Calculated properties

[DFT-PBEsol] CaPdSi (P21/c): cell volume per atom = 19 Å³/atom
[DFT-PBEsol] CuP2Zr (P4/nmm): cell volume per atom = 15 Å³/atom
[SG4] CdPb4S4Te (I4/m): cell volume per atom = 26 Å³/atom
[r²SCAN-L] indium monobismuthide (P4/nmm), uniaxial strain ε = +1% along [110]: cell volume per atom = 32 Å³/atom [measured: unstrained InBi (P4/nmm): volume = 29.88 Å³/atom (diffraction)]
[vdW-DF3-opt2] rock-salt indium mononitride (Fm-3m), under an applied pressure of 1 GPa: cell volume per atom = 13 Å³/atom [measured: InN (P63mc) at ambient pressure: volume = 15.39 Å³/atom (diffraction)]
[DFT-r2SCAN] Au5MnSb (P4/mmm): cell volume per atom = 20 Å³/atom
[MACE-MPA-0 (machine-learned potential)] Cu2SiTe4 (I-42m): cell volume per atom = 28 Å³/atom
[r²SCAN+D3(BJ)] C6H7N3OS (P21/c): cell volume per atom = 10 Å³/atom [measured: volume = 10.88 Å³/atom (293 K, diffraction)]